InGaZnO4 (R3m), (11-20) surface, 8.4 Å film / SevenNet-l3i5 (machine-learned potential) (remark: doubtful: the cell's symmetry or starting geometry may have kept it from a lower structure) / surface energy: 0.96 J/m2
NbP (110) surface (I41md), 14.2 Å film / r2SCAN meta-GGA (remark: doubtful: it includes the strain energy of another functional's geometry) / surface energy: 2.26 J/m2
B2NP (R3m), Si dopant on a B site (Si_B) (next to 1 N), 1 in 14 / BLYP / computed widest gap near the Fermi level: 0.238 eV / computed gap between filled and empty levels: 0.000 eV
SrZrO3 (P4/mbm) / rigid-ion Morse (force field) / bulk modulus: 163 GPa; vs observed: SrZrO3 (Pnma): bulk modulus 157 GPa (powder, quoted from McKnight et al. and Knight and Bull)
Hg5SSe2Te2 (R3m) / PET-MAD-S 1.6 (machine-learned potential) / lowest optical phonon at the zone centre (negative if imaginary): 15.26 cm⁻¹
CdZnTe2 (11-20) surface (P3m1), 9.0 Å film / PW91 / computed band gap: 1.70 eV
TiTaGeSi3 (C2) / DFT (PBE) / shortest distance between two atoms: 2.544 Å
K2NaCl3 (P-3m1), (11-20) surface, 8.6 Å film / HSE06@PBE / electron affinity: 1.39 eV
PdNiGe2 (Pmn21), (100) surface, 3.5 Å film / DFT-LDA / work function: 5.04 eV
SrTiTe3 (P63/mmc) / DFT (PBE) / energy of formation: -0.93 eV/atom
TiV3Al2C2 (P3m1), Cd dopant on an Al site (Cd_Al) (next to 6 Al and 6 V), 1 in 8 / DFT-LDA / density of states within about 0.4 eV of the Fermi level: 0.510 states/eV per atom
WMoAl10 (P312), neutral missing Al atom (v_Al) (site 5 of 5), 36-atom cell / DFT (PBEsol) / mean outward shift of the defect site's first shell of neighbours: -0.050 Å / largest shift of a host atom: 0.133 Å
Lu (P63/mmc), (10-10) surface, 15.2 Å film / DFT (PBE) / density of states within about 0.2 eV of the Fermi level: 1.716 states/eV per atom
Al8Se7S (Cm), Pb dopant on an Al site (Pb_Al) (site 8 of 8), 1 in 16 / DFT-LDA (remark: doubtful: it includes the strain energy of another functional's geometry) / substitution energy: 1.95 eV
In5P2As3 (R3m) / DFT (PBE) / volume: 28.3 Å³/atom
TiO2-II (Pbcn) / DFT (PBEsol) / volume: 10.2 Å³/atom; vs observed: TiO2 (P42/mnm): volume 10.41 Å³/atom (diffraction)
InGa3S4 (P3m1), neutral missing Ga atom (v_Ga) (site 1 of 3), 32-atom cell / HSE06 hybrid DFT (remark: doubtful: the k-mesh, or the interpolation on it, may be too coarse) / computed gap between filled and empty levels: 0.256 eV / net spin moment of the cell: 1 μB / largest spin moment on one atom: 0.094 μB
LiScTe4 (P21/c), (001) surface, 7.0 Å film / DFT (PBE) / computed band gap: 0.59 eV
MnFeCo (P3m1), (11-20) surface, 3.6 Å film / DFT-LDA (remark: doubtful) / work function: 4.80 eV
LaYO2I2 (Imma) / DFT-LDA / volume: 23.6 Å³/atom
In6TeSe3S2, Bi dopant on a S site (Bi_S) in a sheet, 1 in 6 / PBE+D4 (remark: doubtful: the moment doesn't fit the electron count, so bands are partly filled on this k-mesh) / net spin moment of the cell: 0.552 μB / largest spin moment on one atom: 0.185 μB
Pt3Hg (Pm-3m) / optB88-vdW / energy of formation: -0.10 eV/atom
Co2GeSi (001) surface (P21), 17.9 Å film / DFT (PBEsol) / surface energy: 2.22 J/m2
Cs2Zn2B2As3PO16 (P1) / MACE-MPA-0 (machine-learned potential) / volume: 16.3 Å³/atom